Calculated properties

Q: What does DFT-r2SCAN give for HfGe (space group Fm-3m)?
A: The calculated band gap is 0.0 eV.
As measured, HfGe (Pnma) has a band gap of 0 eV (metallic, no gap).

Q: What does DFT-r2SCAN give for AuSiP2 (space group P-4m2)?
A: The resistivity from phonons at 300 K (in the basal plane) is 41.72 μΩ cm, the resistivity from phonons at 300 K (along c) is 76.89 μΩ cm, the electron-phonon coupling constant λ is 0.545 and the electrons' mean free path at 300 K is 4.851 nm.